Calculated properties

When rhombohedral potassium thioantimonite in R3c is calculated with PBE, the ΔEf is -0.98 eV per atom.
We ran HSE06 on monoclinic ordered Cs2W0.25Mo0.75O4 in Pm and found that its calculated minimum direct band gap is 6.33 eV, its calculated Eg (with SOC) is 6.33 eV, its density is 4.39 g/cc and its decomposition energy (negative if stable) is 0 meV per atom.
We ran r²SCAN on tetragonal La8Ni2Sb5 in I-4 and found that its calculated electronic band gap is 0.00 eV.
When trigonal EuMgMo2N4 in P-3m1 is calculated with r²SCAN, the ΔEf is -0.97 eV per atom.
When Ni2FeF6 in P42/mnm is calculated with r²SCAN+U, the magnetic moment per atom is 0.00 Bohr magnetons per atom.
When triclinic Cu3CrI4Br2 in P1 is calculated with r²SCAN+rVV10, the magnetic moment per atom is 0.30 Bohr magnetons per atom.
We ran r²SCAN+rVV10 on cubic Fr2ThBr6 in Fm-3m and found that its density is 5.48 g/cc and its decomposition energy (negative if stable) is -81 meV per atom.
We ran PBE on tetragonal Li8MgGe in P4/m and found that its density is 1.40 g/cc, its decomposition energy (negative if stable) is 23 meV per atom, its cohesive energy of the solid is 1.96 eV per atom and its density of states at the Fermi level is 0.41 per eV per atom.
When LaHTe in P63/mmc is calculated with HSEsol, the ΔEf is -1.50 eV per atom.
We ran r²SCAN on tetragonal GdCuGa3 in I4mm and found that its average volume per atom is 17.8 Å^3/atom. When it is measured, the volume is 17.87 Å³/atom (293 K, diffraction).
When trigonal Li2AlO2F in P-3m1 is calculated with the RPA on the volume (on PBEsol's orbitals), the RPA atomic volume is 8.08 Å^3/atom.
We ran DD-RSH-CAM with spin-orbit coupling on trigonal BaZnS2 in P3121 and found that its calculated electronic band gap is 4.82 eV.
We ran r²SCAN+rVV10 on monoclinic SrGeO2(OH)2 in Cc and found that its calculated electronic band gap is 4.60 eV.
We ran r²SCAN+U+rVV10 on monoclinic SnVCl8 in P2/m and found that its average volume per atom is 24.7 Å^3/atom.
We ran r²SCAN on triclinic EuMoO4Cl in P-1 (remark: the magnetic order is undecided) and found that its magnetic moment per atom is 0.86 Bohr magnetons per atom.
We ran r²SCAN on orthorhombic Ac2Ni2Sn in Immm and found that its shear modulus G is 24 GPa and its Young's modulus is 65 GPa.
When LiMgPdAs in P4/nmm (no spin) is calculated with r²SCAN, the average volume per atom is 15.7 Å^3/atom.
When cubic Mn7Ga in Im-3m is calculated with r²SCAN, the shear modulus G is 53.8 GPa and the Young's modulus is 133 GPa.
We ran HSEsol on ZnAl2Te4 in I-4 and found that its average volume per atom is 29.9 Å^3/atom.
When orthorhombic Na2CoH5 in Fmm2 is calculated with r²SCAN, the average volume per atom is 11.2 Å^3/atom.
We ran r²SCAN+rVV10 on trigonal AsTeI in P3m1 and found that its magnetic moment per atom is 0.00 Bohr magnetons per atom.
When tetragonal NiCo2FeSe4 in I-42m is calculated with r²SCAN, the density is 5.59 g/cc, the cohesive energy of the solid is 3.91 eV per atom and the density of states at the Fermi level is 0.374 per eV per atom.
We ran PBEsol on triclinic K2Ag4Cr3O12 in P1 and found that its magnetic moment per atom is 0.00 Bohr magnetons per atom.
We ran r²SCAN on CaAu2ZnSi in P4/nmm and found that its magnetic moment per atom is 0.00 Bohr magnetons per atom.
We ran r²SCAN on ThCoAl in Pnma (no spin) and found that its shear modulus G is 55.6 GPa and its Young's modulus is 141 GPa.
We ran HSE06 on orthorhombic CsV2F6 in Imma and found that its Eg (HSE06) is 0.07 eV.
We ran r²SCAN on NaWN2 in I-42d (no spin) and found that its bulk modulus B0 is 70 GPa.
We ran PBE on Heusler Pd2TiSn in Fm-3m and found that its ΔEf is -0.59 eV per atom.
We ran r²SCAN on tetragonal Cs3(N3)Se in P-421m and found that its average volume per atom is 34.4 Å^3/atom.
We ran r²SCAN+rVV10 on monoclinic TiV2O7 in P21/m and found that its shear modulus G is 50 GPa and its Young's modulus is 119 GPa.
When tetragonal Ag2BaO4 in I41/a is calculated with PBE, the ΔEf is -0.95 eV per atom.
We ran r²SCAN on monoclinic LiLaSnP2 in P21/m and found that its average volume per atom is 25.9 Å^3/atom.